Computed values

With MACE-MPA-0 (machine-learned potential), we obtain for B2BaGeO6 (R-3) (uniaxial strain ε = -1.5% along [0001]) a cell volume per atom of 12.0 Å^3/atom.
With SevenNet-0 (machine-learned potential), we obtain for palmierite-type Ba3Nb2O8 (biaxially strained by -1% in the (10-10) plane) a cell volume per atom of 18.1 Å^3/atom. As measured, unstrained Ba3Nb2O8 (R-3m) has a volume of 17.29 Å³/atom (diffraction).